crystal	space group	case	observed	functional	remark	result
Al2NP	No. 31	under biaxial strain of +1% in the (001) plane	-	r2SCANh	-	calculated smallest direct gap 1.194 eV
HgMg3Se3Te	P3m1	+2.4% biaxial strain in the (11-20) plane, other dimensions held	-	HSE06	-	minimum optical phonon frequency ω_min at the Γ point (imaginary modes negative) 28.26 cm-1
LiIrS2	No. 164	-	-	PET-OMat-S (machine-learned potential)	-	minimum optical phonon frequency ω_min at the Γ point (imaginary modes negative) 156.3 cm-1; mean phonon thermal conductivity κph at a temperature of 300 K 12.16 W/m·K; κL perpendicular to c at 300 K 17.43 W/m·K; c-axis lattice thermal conductivity at 300 K 1.624 W/m·K; average κL at 300 K (isotopically pure) 12.26 W/m·K
Zr2Ta3Al	No. 65	-	-	HSE06	-	DOS near EF (about ±0.4 eV) 0.917 states/eV per atom; largest normal-mode wavenumber at the simulation cell's Brillouin-zone center 300.4 cm-1
Al3P2As	No. 31	-	-	PBEsol	doubtful	mean high-frequency relative permittivity 8.700; mean phonon thermal conductivity κph at a temperature of 300 K 33.81 W/m·K; average κL at 300 K (isotopically pure) 33.81 W/m·K; orientationally averaged refractive index in the long-wavelength limit 2.950
Al5Ga	No. 65	-	-	PBEsol	-	DOS near EF (about ±0.2 eV) 0.415 states/eV per atom; direction-averaged Drude plasma frequency 11.60 eV; direction-averaged ρλ 5.529 10⁻¹⁶ Ω m²
NaAgIn2S4	No. 82	-	-	r2SCAN	-	average volume per atom 25.6 Å³ per atom
SrTiIrIn	No. 216	-	-	N12	doubtful	low-frequency dielectric constant 60.1
ordered Si0.75Sn0.25	No. 221	-	-	RPA@r2SCAN	-	formation energy 0.75 eV/atom
HfS2	Pbca	-	HfS2 (P-3m1): highest zone-centre phonon = 336 cm⁻¹ (single crystal, Raman scattering)	PBEsol	without LO-TO splitting	highest phonon wavenumber at q = 0 (without LO–TO splitting) 392 cm-1
In3As2Sb	No. 157	-	-	PET-OMat-S (machine-learned potential)	-	average volume per atom 31.9 Å³ per atom
La3Zn2Ga	No. 123	-	-	TM	-	DOS near EF (about ±0.2 eV) 1.100 states/eV per atom
MgSbSe2Br	No. 12	-	-	r2SCAN	-	length of lattice vector a 13.23 angstrom; lattice parameter b 3.952 angstrom; lattice constant c 10.15 angstrom; calculated density 4.806 g/cm³; mean nearest-neighbour distance 2.646 angstrom; β angle of the conventional unit cell 90.22 deg
ZnCdAl2Cl8	P1	-	-	HSE06+D3(BJ)	-	B0 10 GPa
ordered PbS0.25Se0.25Te0.5	No. 166	-	-	LDA	-	C33 78.71 GPa; C44 52.39 GPa; νH 0.251; polycrystalline longitudinal elastic wave velocity vl 3.382 km s⁻¹; speed of sound (shear waves, polycrystal) 1.950 km s⁻¹; θD^el 210.5 K
VMoWS4	No. 8	-	-	PBEsol	not the ground state	DOS near EF (about ±0.4 eV) 0.581 states/eV per atom; degree of spin polarisation around EF -5.85 %; arithmetic mean of the Voigt and Reuss shear moduli 79.16 GPa; polycrystalline Young's modulus (Hill) 187.3 GPa; largest normal-mode wavenumber at the simulation cell's Brillouin-zone center 413.8 cm-1; max. atomic spin moment ms 1.162 Bohr magnetons